Simulation summary

At the LDA+SOC level, MoSi2-type Hf2Cu shows a computed band gap of 0.00 eV.
At the HSE06@PBE level, Mo4SSe7 (space group P3m1, no. 156) shows a computed band gap of 1.03 eV.
According to PBE0@PBE, K3S2O (space group P3) (+1.6% biaxial strain in the (0001) plane) has a computed band gap of 3.46 eV.
At the PBEsol level, a two-dimensional structure of chromium antimony trisulfide (+2.4% biaxial strain in its plane) shows a computed band gap of 0.00 eV.
As measured, NaBiO3 (R-3) has a band gap of 2.62 eV. At the r2SCAN level, sodium metabismuthate (space group R3c, no. 161) (started as R3c) shows a computed band gap of 0.79 eV.
At the RPBE level, HfCo6Ge3Si3 (space group P-6m2) (+1.5% uniaxial strain along [11-20]) shows a computed band gap of 0.00 eV.
In the lab, PtFe (P4/mmm) shows a band gap of 0 eV (metallic, no gap). According to r2SCAN, PtFe (space group Pm-3m, no. 221) (remark: not the ground state) has a computed band gap of 0.00 eV.
According to HSE06@PBE, Zr3Si5C8 (space group P-4, no. 81) (+1% biaxial strain in the (100) plane) has a computed band gap of 1.14 eV.
According to PBEsol, NaLiClI (space group R3m) (at 2 GPa) has a computed band gap of 3.24 eV.
According to PBEsol, Sc2ZnSiO6 (space group P21/c, no. 14) (+0.75% shear strain between [100] and [010]) has a computed band gap of 4.26 eV.
In experiments on SnO2 (tetragonal, P42/mnm), the band gap is 3.6 eV. At the HSE06@PBE level, tin(IV) oxide (space group P3221, no. 154) shows a computed band gap of 3.28 eV.
When WTe2 (1T', 6-layer polytype) is measured, the band gap is 0.06 eV (quantum spin Hall monolayer on bilayer graphene/6H-SiC, scanning tunneling spectroscopy). At the r2SCANh level, 2H-tungsten(IV) telluride shows a computed band gap of 1.34 eV.
According to GW (G0W0@LDA), CdZnS2 (space group P3m1, no. 156) has a computed band gap of 2.33 eV.
Experiment gives GaAl3N4 (alloy, P63mc) a band gap of 5.2 eV (film, doped, 295 K, photoluminescence). At the B3LYP level, GaAl3N4 (space group Cm) shows a computed band gap of 5.38 eV.
Measurements on BaZr0.5Sn0.5O3 (alloy, Pm-3m) find a band gap of 4.2 eV (UV-vis diffuse reflectance at room temperature). At the mBJ level, Ba2ZrSnO6 (space group Fm-3m) shows a computed band gap of 4.98 eV.
According to PBEsol, GeZn2PSb (space group P4mm, no. 99) has a computed band gap of 0.00 eV.